Calculated properties

formula, symmetry, case, method, result, measured
LiPt3, Pm-3m, -, rVV10+U+SOC, average DOS within approximately ±0.2 eV of the Fermi level 0.597 states/eV per atom, -
eta-AuSn4, Ccce, +1.2% uniaxial strain along [100], DFT (r2SCAN), "average DOS within approximately ±0.2 eV of the Fermi level 0.412 states/eV per atom; uniaxial stress (+ tensile, − compressive) 0.684 GPa", -
La2Pt3ZnSn4, P-4m2, +3% biaxial strain in the (001) plane, LAK, average DOS within approximately ±0.2 eV of the Fermi level 0.414 states/eV per atom, -
MnAlB, C2/m, +1.2% biaxial strain in the (001) plane, DFT (PBEsol), "average DOS within approximately ±0.2 eV of the Fermi level 0.251 states/eV per atom; strain energy per atom 3.345 meV/atom; average in-plane normal stress (+ tensile, − compressive) 4.187 GPa", -
WSnS2Se2, P-3m1, -, rev-vdW-DF2, average DOS within approximately ±0.2 eV of the Fermi level 0.263 states/eV per atom, -
ScAsTe, P4/nmm, -, DFT (r2SCAN), average DOS within approximately ±0.2 eV of the Fermi level 0.350 states/eV per atom; G_VRH 38.69 GPa; Hill Young's modulus EH 98.14 GPa; elastic constant C11 144.1 GPa; elastic constant C12 61.99 GPa; elastic constant C13 45.75 GPa, -
Zr3W2, I4/mmm, "+1.6% uniaxial strain along [001], other dimensions held", hybrid DFT (HSE06), "average DOS within approximately ±0.2 eV of the Fermi level 0.843 states/eV per atom; strain energy per atom 1.601 meV/atom; uniaxial stress (+ tensile, − compressive) 1.901 GPa", -
AuPd2CuSn2, P3m1, -, AM05+SOC, average DOS within approximately ±0.2 eV of the Fermi level 0.335 states/eV per atom, -
AuCu3Sn4, P-3m1, -, DFT (PBEsol), average DOS within approximately ±0.2 eV of the Fermi level 0.324 states/eV per atom, -
double perovskite Ba2FeMoO6, -, -, mBEEF, average DOS within approximately ±0.2 eV of the Fermi level 0.188 states/eV per atom; spin polarisation in the vicinity of the Fermi level -100 %; largest atomic spin magnetic moment 3.900 μB, "ordered moment = 4.1 μB (for Fe, give or take 0.1, at 10 K, by neutron diffraction, on a powder)"
PtAgRu6, P4/mmm, -, rev-vdW-DF2, average DOS within approximately ±0.2 eV of the Fermi level 1.289 states/eV per atom, -
Zr2S3, C2/m, -2.25% uniaxial strain along [100], DFT (PBEsol), "average DOS within approximately ±0.2 eV of the Fermi level 0.429 states/eV per atom; strain energy per atom 3.899 meV/atom; uniaxial stress (+ tensile, − compressive) -2.847 GPa", -
fcc Rh, -, -1% biaxial strain in the (110) plane, TPSS, "average DOS within approximately ±0.2 eV of the Fermi level 1.288 states/eV per atom; average band velocity magnitude at EF 6.156 10⁵ m/s; strain energy per atom 5.358 meV/atom; average in-plane normal stress (+ tensile, − compressive) -6.261 GPa", -
Co3Ag4Cu, P2/m, -, rSCAN, average DOS within approximately ±0.2 eV of the Fermi level 0.529 states/eV per atom; spin polarisation in the vicinity of the Fermi level -45.95 %; largest atomic spin magnetic moment 2.050 μB, -
HfTaAl, P6_3/mmc, -, DFT (r2SCAN), average DOS within approximately ±0.2 eV of the Fermi level 0.328 states/eV per atom; G_VRH 82.62 GPa; Hill Young's modulus EH 209.7 GPa; elastic constant C11 272.2 GPa; elastic constant C12 119.0 GPa; elastic constant C13 60.43 GPa, -
ScBi3Se2Te4, Imm2, -, DFT (PBEsol), average DOS within approximately ±0.2 eV of the Fermi level 0.478 states/eV per atom, -